{"compound": "CaFe₄Sb₁₂", "space_group": "Im3̄", "method": "vdW-DF2", "sound velocity, longitudinal [km s⁻¹]": 3.91, "transverse sound velocity [km s⁻¹]": 2.36, "T_Debye [K]": 261}
{"compound": "BiCuOSe (bismuth copper oxyselenide)", "space_group": "P4/nmm", "experimental value": "longitudinal speed of sound = 3.29 km/s (polycrystal, 295 K, ultrasonic pulse-echo), transverse speed of sound = 1900 m/s, or 1.9 km/s (298 K), Debye temperature = 243 K (polycrystal, from elastic constants, from ultrasonic speeds of sound)", "method": "SCAN", "sound velocity, longitudinal [km s⁻¹]": 3.80, "transverse sound velocity [km s⁻¹]": 1.92, "T_Debye [K]": 246}